Simulation summary

- alpha-BiFeO3, +1% biaxial strain in the (10-10) plane: PET-OMat-S (machine-learned potential) volume 13.1 Å³/atom; vs experiment: unstrained BiFeO3 (R3c): volume = 12.36 Å³/atom (296 K, diffraction)
- MgNi2Sb in Fm-3m: r2SCAN density of states within about 0.2 eV of the Fermi level 0.397 states/eV per atom, mean Fermi velocity 6.583 10⁵ m/s
- SrCaAuSb in F-43m, +1.5% uniaxial strain along [100]: evGW0@r²SCAN calculated band gap 0.75 eV
- AgSn in #141: rVV10 density of states within about 0.2 eV of the Fermi level 0.358 states/eV per atom, mean Fermi velocity 10.26 10⁵ m/s
- In5GaN5As in #156: MACE-MPA-0 (machine-learned potential) elastic constant C44 25.83 GPa, Poisson's ratio (Hill average) 0.353, Vickers hardness (empirical estimate) 4.754 GPa, longitudinal speed of sound in a polycrystal 4.653 km/s, transverse speed of sound in a polycrystal 2.219 km/s, elastic Debye temperature 288.6 K
- ZrRhPdAg in #47: PET-MAD-S 1.6 (machine-learned potential) (remark: without LO-TO splitting) top optical phonon 205 cm-1
- ordered ZnS0.6Te0.2Se0.2 in #1: r2SCAN mean distance from Te to its 4 nearest neighbours 2.601 Å
- CaSnTe2 in #123: r2SCAN hole mass (harmonic mean over directions) 0.049 m_e
- Cs2CaTe2 in #72: revTPSS calculated band gap 2.54 eV
- ordered W0.5Mo0.5Rh in #139: r2SCAN resistivity times mean free path, ρλ (in the basal plane) 7.504 10⁻¹⁶ Ω m², resistivity times mean free path, ρλ (along c) 8.265 10⁻¹⁶ Ω m²
- Ga7NAs6 in #146: r2SCAN calculated smallest direct gap 0.680 eV
- Rb4HClBr2 in #10: PBEsol static permittivity 6.9
- Mg2PtGaO6 in #146: HSE06 bulk modulus 197 GPa
- ordered Sr0.5Ca0.5O2 in #13: r2SCAN volume 13.8 Å³/atom
- Y2ScAu3O6 in #12: r²SCAN+D3(BJ) (remark: doubtful) mean electron mass 0.43 m_e
- BeAl2Se4 in I-4: r2SCAN static permittivity 8.0
- ordered Mg0.5Zn0.5La2 in #123: HSE06 density of states within about 0.2 eV of the Fermi level 0.955 states/eV per atom
- RbFeSe2 in #15, +1.6% biaxial strain in the (010) plane: LDA calculated band gap 0.18 eV
- B7N6As in #160: PBEsol lowest optical phonon at the zone centre (negative if imaginary) 73.07 cm⁻¹
- TiNi5 in Cmmm: r2SCAN density 8.534 g/cm³, mean distance to the nearest neighbour 2.472 Å, lattice constant a 3.528 Å, lattice constant b 10.57 Å, lattice constant c 3.562 Å, mean distance from the Ni site to its 12 nearest neighbours 2.500 Å
- RbLi2BiBr3Cl3 in #1, -0.5% biaxial strain in the (100) plane: GW (G0W0 from r²SCAN) calculated band gap 5.73 eV
- Y6In3PN2 in #12: rev-vdW-DF2 density of states within about 0.4 eV of the Fermi level 0.486 states/eV per atom
- Cs2POF5 in #107: SevenNet-l3i5 (machine-learned potential) (remark: without LO-TO splitting) top optical phonon 1010 cm-1
- Y2S3 in #164: HSE06 lowest optical phonon at the zone centre (negative if imaginary) 91.29 cm⁻¹